DFT results

Formula	Space group	System	Functional	Remark	Result	experiment
Sr2BiTaO6	P4/mmm	under 3 GPa pressure	GGA-PBE	-	calculated bandgap energy 0.00 eV	-
Ti4C3	R3m	+1% uniaxial strain along [0001]	GFN1-xTB (tight binding)	-	average volume per atom 11.1 A^3/atom	-
Sn2PbSiO8	P2	-	GGA-PBEsol	-	calculated lowest direct band-gap energy E_dir 0.855 eV	-
KBi2TaO6	P4mm	-	MACE-MPA-0 (machine-learned potential)	without LO-TO splitting	ω_max(Γ) 638 cm⁻¹	-
NbWAl10	P312	-	PET-OMat-S (machine-learned potential)	-	average volume per atom 15.8 A^3/atom	-
Sc3AlN4	C2/m	-	GGA-PBEsol	-	average volume per atom 10.5 A^3/atom	-
Li3Ni2SbO6	C2/m	-	AM05	-	enthalpy of formation -1.42 eV per atom	-
ordered Hf0.8Zr0.2C	R-3m	-0.75% (0001) biaxial strain	PET-OMAD-S (machine-learned potential)	-	average volume per atom 12.2 A^3/atom	-
ordered Mg0.75Zn0.25O	P21/m	-	GGA-PBEsol	doubtful: it includes the strain energy of another functional's geometry	enthalpy of formation -2.43 eV per atom	-
Sc2Te3	-	sheet, +2% uniaxial strain along a shortest lattice vector	GGA-PBEsol	-	directional harmonic mean hole mass ⟨1/mh*⟩⁻¹ 0.153 m_0; total energy per atom referenced to zero strain 1.953 meV/atom; 2D uniaxial stress σ (positive in tension) 1.249 N/m	-
TiNbAlC	P-3m1	-	GGA-PBEsol	-	average volume per atom 14.0 A^3/atom	-
ordered MgGe0.5Si0.5N2	Pc	under 10 GPa pressure	r²SCAN	-	lowest zone-center optical phonon frequency (negative if imaginary) 175.5 cm⁻¹; direction-averaged optical dielectric constant 4.262; mean long-wavelength refractive index 2.064	-
Ti2Si3C5	P3m1	under 10 GPa pressure	GGA-PBEsol	-	calculated bandgap energy 1.09 eV	-
VMoN2	P3m1	P3m1 chemical order, 12% hetero-pairs	PET-MAD-S 1.6 (machine-learned potential)	-	average volume per atom 9.3 A^3/atom	-
K2GaBO4	F-43m	under 7.5 GPa pressure	PET-OMAD-S (machine-learned potential)	-	average volume per atom 12.8 A^3/atom	-
ordered Mg0.25Zn0.75O	P3m1	+3% uniaxial strain parallel to [0001]	PBEsol0	-	calculated bandgap energy 3.45 eV	Mg0.25Zn0.75O (alloy, wurtzite, P63mc): band gap = 3.8 eV (film, 300 K, optical absorption)
InN	F-43m	+1% biaxial strain in the (111) plane	GGA-PBE	-	lowest zone-center optical phonon frequency (negative if imaginary) 425.3 cm⁻¹	-
hexagonal diamond silicon	P63/mmc	+1.2% uniaxial strain parallel to [1-100]	GGA-PBE	-	average volume per atom 20.7 A^3/atom	unstrained Si (Fd-3m): volume = 20.02 Å³/atom (diffraction)
ordered MoSe1.5Te0.5	P3m1	-3% (0001) biaxial strain	GW (G0W0@PBE)	doubtful	calculated lowest direct band-gap energy E_dir 1.139 eV	MoSe1.5Te0.5 (alloy, P63/mmc): optical gap = 1.42 eV (1 layer, photoluminescence peak)
TaVSe5	Pm	under 3 GPa pressure	PBE+D3(BJ)	-	average volume per atom 22.6 A^3/atom	-
Ta2NbN3	P-6	+1% biaxial strain in the (10-10) plane	GGA-PBEsol	doubtful	DOS near EF (about ±0.2 eV) 0.110 states/eV per atom	-
Al3P2As	I-4m2	-	vdW-DF2	-	bulk modulus B0 66 GPa	-
ScInGa2O6	R3	+1.6% (0001) biaxial strain	MACE-MPA-0 (machine-learned potential)	-	total energy per atom referenced to zero strain 6.216 meV/atom; direction-averaged in-plane stress σip (positive for tension) 5.456 GPa	-
lithium bismuthate	R-3c	-3% (0001) biaxial strain	GGA-PBEsol	-	total energy per atom referenced to zero strain 15.63 meV/atom; direction-averaged in-plane stress σip (positive for tension) -6.912 GPa	-